Simulation summary

According to PET-OMat-S (machine-learned potential), Ba2VRuO6 in P4/mmm (remark: without LO-TO splitting) has a highest Γ-point phonon frequency of 583 cm-1.

According to PET-MAD-S 1.6 (machine-learned potential), a two-dimensional crystal of GeSSe (remark: without LO-TO splitting) has a highest Γ-point phonon frequency of 376 cm-1.

At the LDA level, a two-dimensional crystal of GaSe (remark: without LO-TO splitting) shows a highest Γ-point phonon frequency of 313 cm-1.

According to PET-OMat-S (machine-learned potential), LaZn2AlAs in P4/nmm (remark: without LO-TO splitting) has a highest Γ-point phonon frequency of 317 cm-1.

At the MACE-MPA-0 (machine-learned potential) level, Y3In2N5 in R-3m (remark: without LO-TO splitting) shows a highest Γ-point phonon frequency of 499 cm-1.

According to SevenNet-0 (machine-learned potential), MgPd2Sn2 in P4/nmm (remark: without LO-TO splitting) has a highest Γ-point phonon frequency of 215 cm-1.

At the ADP (force field) level, TaCu in C2/m (remark: doubtful: it relaxed to a cell whose proportions differ from the given one's by over 8%; without LO-TO splitting) shows a highest Γ-point phonon frequency of 313 cm-1.

According to PBE, a two-dimensional crystal of SnSe2 (lattice fixed to that of SnS2) (remark: without LO-TO splitting) has a highest Γ-point phonon frequency of 270 cm-1.

According to SevenNet-l3i5+D3(BJ) (machine-learned potential), BaSrHf2O6 in Amm2 (remark: doubtful; without LO-TO splitting) has a highest Γ-point phonon frequency of 762 cm-1.

At the SevenNet-0 (machine-learned potential) level, rhombohedral Sb ((0001)-plane biaxial strain: +1%) (remark: without LO-TO splitting) shows a highest Γ-point phonon frequency of 132 cm-1. Experimentally, unstrained Sb (R-3m) has a highest zone-centre phonon of 155.8 cm⁻¹ (single crystal, 7 K, femtosecond pump-probe reflectivity).

At the PET-OMat-S (machine-learned potential) level, ScBiFe2O6 in R3 (remark: without LO-TO splitting) shows a highest Γ-point phonon frequency of 609 cm-1.

According to PBEsol, AgCuIn4 in I422 (remark: without LO-TO splitting) has a highest Γ-point phonon frequency of 192 cm-1.

At the SevenNet-l3i5 (machine-learned potential) level, Mg2ZrGeO6 in R3 (remark: without LO-TO splitting) shows a highest Γ-point phonon frequency of 643 cm-1.

At the PET-OMat-S (machine-learned potential) level, TaPd3 in Pm-3m (lattice fixed to that of TaRh3) (remark: without LO-TO splitting) shows a highest Γ-point phonon frequency of 222 cm-1.

According to r2SCAN, Mg2GaVP4 in I-4 (remark: without LO-TO splitting) has a highest Γ-point phonon frequency of 418 cm-1.

According to r2SCAN, AlSb in Pmmn (-0.8% biaxial strain in the (100) plane) (remark: without LO-TO splitting) has a highest Γ-point phonon frequency of 226 cm-1. When unstrained AlSb (F-43m) is measured, the highest zone-centre phonon is 319 cm⁻¹ (infrared reststrahlen reflectivity).